Computed values

N12 predicts that Fe2Pt3Co [C2/m] has an E_form of -0.2 eV/atom.

DFT-r2SCAN predicts that Ba2ZnSi [R3m] has an in-plane ρλ product of 35.91 10⁻¹⁶ Ω m² and a product of resistivity and electron mean free path along the c direction of 55.86 10⁻¹⁶ Ω m².

WC gives Sc3ZnIn2 [P4/mmm] a density of electronic states g(E) within roughly 0.4 eV on either side of the Fermi level of 0.702 states/eV per atom.

MACE-MPA-0 (machine-learned potential) gives LiFeZrSnO6 [R3] (remark: not the ground state) a mean atomic volume of 12 Å³/atom.

MACE-MPA-0 (machine-learned potential) predicts that Co4Pt5 [I4/mmm] has a Voigt–Reuss–Hill shear modulus of 99.59 GPa, a VRH Young's modulus of 262.9 GPa, a stiffness matrix element C11 of 389.8 GPa, a stiffness matrix element C12 of 152.9 GPa, a stiffness matrix element C13 of 200.1 GPa and a stiffness matrix element C33 of 308.7 GPa.

PBEsol+DMFT predicts that CaRu2GeAs [I4mm] has a maximum long-time d-shell magnetic moment in the paramagnetic phase of 0.077 μ_B, a largest instantaneous d-electron local moment of 1.432 μ_B and an effective mass enhancement of 1.124.

DFT-HSE06 gives Pd2In3 [P-3m1] (-2.4% biaxial strain in the (0001) plane, other dimensions held) a calculated energy band gap of 0.0 eV.

HSE06+D3 gives SrO4Cl2 [Ccce] a mean atomic volume of 16 Å³/atom. As measured, it has a volume of 16.28 Å³/atom (293 K, diffraction).